{"compound": "LaMo2Si2C", "space_group": "P4/mmm", "system": "+0.8% uniaxial strain along [110]", "method": "DFT-HSE06", "computed band gap [eV]": 0.00}
{"compound": "germanium telluride (GeTe)", "space_group": "R-3m", "method": "rVV10", "density of states within about 0.4 eV of the Fermi level [states/eV per atom]": 0.113, "energy relative to the R3m structure [meV/atom]": 29.39}
{"compound": "NbRuNiCu", "space_group": "Pmmm", "method": "optB88-vdW", "formation energy [eV per atom]": -0.15}
{"compound": "ordered Sc0.5Ga0.5N", "space_group": "P2/m", "method": "DFT-r2SCAN", "formation energy [eV per atom]": -1.14}
{"compound": "Ru4NiAu", "space_group": "P4/mmm", "method": "GAM", "volume [Å³ per atom]": 14.1}
{"compound": "lead metaniobate (PbNb2O6)", "space_group": "C2/m", "system": "-3% biaxial strain in the (001) plane", "measured": "unstrained PbNb2O6 (R3m): volume = 13.62 Å³/atom (diffraction)", "method": "DFT-PBEsol", "volume [Å³ per atom]": 14.2}
{"compound": "cuprous oxide (Cu2O)", "space_group": "Pn-3m", "system": "+2.25% uniaxial strain along [111], other dimensions held", "method": "PET-OMAD-S (machine-learned potential)", "energy relative to the unstrained cell [meV/atom]": 2.210, "uniaxial stress, positive in tension [GPa]": 2.022}
{"compound": "zinc blende magnesium selenide", "method": "DFT-PBEsol", "volume [Å³ per atom]": 26.1}
{"compound": "SrC6", "space_group": "R-3m", "method": "DFT-PBEsol", "lowest optical phonon at the zone centre (negative if imaginary) [cm⁻¹]": 87.33, "resistivity from phonons at 300 K (in the basal plane) [μΩ cm]": 10.62, "resistivity from phonons at 300 K (along c) [μΩ cm]": 38.23, "electron-phonon coupling constant λ": 0.589, "electrons' mean free path at 300 K [nm]": 9.548}
{"compound": "BaMg2O3", "space_group": "Immm", "method": "DFT-PBEsol", "remark": "without LO-TO splitting", "highest zone-center phonon [cm⁻¹]": 515}
{"compound": "ZrTiMoPd", "space_group": "F-43m", "method": "DFT-PBEsol", "remark": "without LO-TO splitting", "highest zone-center phonon [cm⁻¹]": 235}
{"compound": "Ag2CdGeTe4", "space_group": "I-42m", "method": "DFT-r2SCAN", "formation energy [eV per atom]": -0.21}
{"compound": "WRu5N3", "space_group": "P3m1", "method": "optB88-vdW", "remark": "doubtful: it includes the strain energy of another functional's geometry", "formation energy [eV per atom]": 0.32}
{"compound": "cadmium orthosilicate (Cd2SiO4)", "space_group": "I-42d", "method": "MS-B86bl", "computed smallest direct gap [eV]": 1.906}
{"compound": "AuBiAs", "space_group": "P3m1", "method": "DFT-PBEsol", "lowest optical phonon at the zone centre (negative if imaginary) [cm⁻¹]": 63.19}
{"compound": "Te2O3F2", "space_group": "P-1", "system": "+2% biaxial strain in the (001) plane, other dimensions held", "method": "rVV10", "lowest optical phonon at the zone centre (negative if imaginary) [cm⁻¹]": 66.47}
{"compound": "ordered Ba5In0.5Ga0.5", "space_group": "I4/mmm", "method": "rev-vdW-DF2", "formation energy [eV per atom]": -0.16}
{"compound": "Cs2Te5", "space_group": "C2/m", "method": "DFT-r2SCAN", "hole mass (harmonic mean over directions) [m_e]": 0.433}
{"compound": "HfPbSe3Te", "space_group": "P3m1", "method": "HSE06+D3(BJ)", "density of states within about 0.2 eV of the Fermi level [states/eV per atom]": 0.110}
{"compound": "CaMg3Se4", "space_group": "Cm", "system": "at 2 GPa", "method": "DFT-PBEsol", "lowest optical phonon at the zone centre (negative if imaginary) [cm⁻¹]": 60.06, "mean electronic relative permittivity": 5.208, "long-wavelength refractive index (mean over directions)": 2.282}
{"compound": "BiCuSeO", "space_group": "P4/nmm", "system": "-0.75% biaxial strain in the (001) plane", "measured": "unstrained BiCuSeO (P4/nmm): density = 8.9 g/cm³ (298 K, theoretical density from cell); unstrained BiCuSeO (ZrCuSiAs-type tetragonal, P4/nmm): a = 3.922, c = 8.916 Å (ceramic, 300 K, XRD Rietveld refinement)", "method": "DFT-PBEsol", "lattice constant a [Å]": 3.867, "lattice constant c [Å]": 8.972, "density [g/cm³]": 9.098, "mean distance to the nearest neighbour [Å]": 2.398, "shortest distance from O to its first shell of neighbours [Å]": 2.316, "longest distance from O to its first shell of neighbours [Å]": 2.316}
{"compound": "CsCl-type NiMn", "system": "+4.5% uniaxial strain along [001]", "method": "MEAM (force field)", "remark": "without LO-TO splitting", "highest zone-center phonon [cm⁻¹]": 336}
{"compound": "zirconium germanate (ZrGeO4)", "space_group": "Cmmm", "system": "-2.25% biaxial strain in the (010) plane", "measured": "unstrained ZrGeO4 (I41/a): volume = 10.41 Å³/atom (diffraction)", "method": "DFT-r2SCAN", "volume [Å³ per atom]": 10.7}
{"compound": "wurtzite-kesterite silver zinc tin sulfide", "system": "+0.75% biaxial strain in the (001) plane", "method": "HISS+SOC", "computed smallest direct gap [eV]": 2.422, "energy relative to the unstrained cell [meV/atom]": 0.723, "mean in-plane stress, positive in tension [GPa]": 0.672}